[PET-OMAD-S (machine-learned potential)] hexagonal InGaS2 (P-6m2) (remark: doubtful: it includes the strain energy of another functional's geometry): ΔH_f = -0.57 eV per atom
[MACE-MPA-0 (machine-learned potential)] KI, sheet: ΔH_f = -1.56 eV per atom
[DFT-LDA] hexagonal TiSiC2 (P63mc): ΔH_f = -0.10 eV per atom
[PW91] monoclinic Y2HfGeO7 (Cm) (remark: doubtful: it includes the strain energy of another functional's geometry): ΔH_f = -3.16 eV per atom
[DFT (PBEsol)] rhombohedral LuInGa2O6 (R3) (remark: doubtful: it includes the strain energy of another functional's geometry): ΔH_f = -2.20 eV per atom
[r2SCAN meta-GGA] orthorhombic Co3Fe2Ni (Pmm2) (remark: doubtful: it includes the strain energy of another functional's geometry): ΔH_f = 0.00 eV per atom
[DFT (PBEsol)] orthorhombic HfTiGe2 (Pmma): ΔH_f = -0.52 eV per atom
[r2SCAN meta-GGA] CuAu-ordered GaAlN2 (P-4m2): ΔH_f = -1.17 eV per atom
[DFT (PBEsol)] cubic RhO2 (Fm-3m) (remark: doubtful): ΔH_f = -0.61 eV per atom; vs experiment: RhO2 (P42/mnm): formation enthalpy = -244.9 kJ/mol (powder, 298.15 K, solid-state EMF cell)
[PET-OMat-S (machine-learned potential)] monoclinic ZrTaNb4N6 (C2/m): ΔH_f = -1.10 eV per atom
[r2SCAN meta-GGA] trigonal GeInSb3Te7 (P3m1) (remark: doubtful: it includes the strain energy of another functional's geometry): ΔH_f = -0.16 eV per atom
[SCAN] LaTi2BiO6 (R32) (remark: doubtful: it includes the strain energy of another functional's geometry): ΔH_f = -2.90 eV per atom
[r2SCAN meta-GGA] monoclinic SnSi3C (C2/m) (remark: doubtful: it includes the strain energy of another functional's geometry): ΔH_f = 0.47 eV per atom
[PET-OMAD-S (machine-learned potential)] tungstenite (WS2) (P63/mmc) (remark: doubtful: it includes the strain energy of another functional's geometry): ΔH_f = -0.91 eV per atom; vs experiment: formation enthalpy = -259.4 kJ/mol (hexagonal, 298 K)
[r2SCAN meta-GGA] tetragonal PbCaSn2O6 (P4/mmm) (remark: doubtful: it includes the strain energy of another functional's geometry): ΔH_f = -1.97 eV per atom
[PET-OMat-S (machine-learned potential)] tetragonal NaLaPI (P4/mmm): ΔH_f = -1.24 eV per atom
[optB88-vdW] TaReS4 (P-6m2): ΔH_f = -0.94 eV per atom
[MACE-MPA-0 (machine-learned potential)] trigonal HfZrTiSe6 (P3m1): ΔH_f = -0.98 eV per atom
[PET-OMat-S (machine-learned potential)] orthorhombic TiAl3 (Pmm2): ΔH_f = -0.24 eV per atom; vs experiment: TiAl3 (I4/mmm): formation enthalpy = -147.7 kJ/mol (298 K, direct reaction calorimetry)
[PBE+D3(BJ)] trigonal Al4TeSe2S (P3m1): ΔH_f = -0.59 eV per atom
[PBE+U] cubic Sr2LuVO6 (Fm-3m): ΔH_f = -3.23 eV per atom
[PET-MAD-S 1.6 (machine-learned potential)] cubic Na2AgScF6 (Fm-3m): ΔH_f = -2.98 eV per atom
[SevenNet-0+D3(BJ) (machine-learned potential)] tetragonal LaAlO3 (I4/mcm): ΔH_f = -3.46 eV per atom; vs experiment: LaAlO3 (R-3c): formation enthalpy = -3.7185 eV/atom (298 K)
[DFT (PBEsol)] tetragonal SiZrN2 (P4/mmm): ΔH_f = -0.69 eV per atom